First-principles data

compound, symmetry, system, theory, remark, result, experiment
hexagonal Ce1 In1 Pt1, "P-62m, hexagonal", +0.5% biaxial strain in the (0001) plane, PET-OMat-S (machine-learned potential), -, average volume per atom 23.1 Å3/atom, -
Ta2Br, C2/m, -, SevenNet-l3i5 (machine-learned potential), without LO-TO splitting, highest Γ-point phonon frequency 160 cm-1, -
hexagonal Hf1 N6 Zr5, "P-6m2, hexagonal", -, PBEsol, -, average volume per atom 11.7 Å3/atom, -
silicon-XII, -, "+2% biaxial strain in the (0001) plane, other dimensions held", r²SCAN, -, min. optical phonon freq. at Γ (imag. as negative) 159.5 cm-1, -
orthorhombic As2 Ga3 P1, "Imm2, orthorhombic", -, GW (G0W0 from PBE), -, calculated min. direct gap 1.390 eV, -
triclinic As2 S11 Se3, "P-1, triclinic", +0.8% uniaxial strain along [001], PBE+D3(BJ), -, "hole effective mass (harmonic mean over directions) 1.553 mₑ; ΔE vs. the undeformed cell 0.122 meV per atom; σ (uniaxial, tension positive) 0.247 GPa", -
4H-silicon carbide, -, -, SevenNet-0 (machine-learned potential), -, average volume per atom 10.5 Å3/atom, SiC (R3m): volume 10.36 Å³/atom (diffraction)
tetragonal Ir4 Nb1 Ta3, "I4/mmm, tetragonal", -, PBE, -, average volume per atom 16.1 Å3/atom, -
orthorhombic Al1 Ga1 Mn6, "Cmmm, orthorhombic", +1.6% biaxial strain in the (001) plane, PBEsol, -, average volume per atom 12.2 Å3/atom, -
ZrSn2TiO8, I-4, -, rigid-ion Morse (force field), -, min. optical phonon freq. at Γ (imag. as negative) -68.38 cm-1, -
Sn3PtSe8, C2/m, -1% biaxial strain in the (001) plane, rev-vdW-DF2, -, average volume per atom 24.6 Å3/atom, -
cubic Ni1 Sb1 V1, "F-43m, cubic", -, r²SCAN, -, total magnetic moment per atom 0.67 μB/atom, -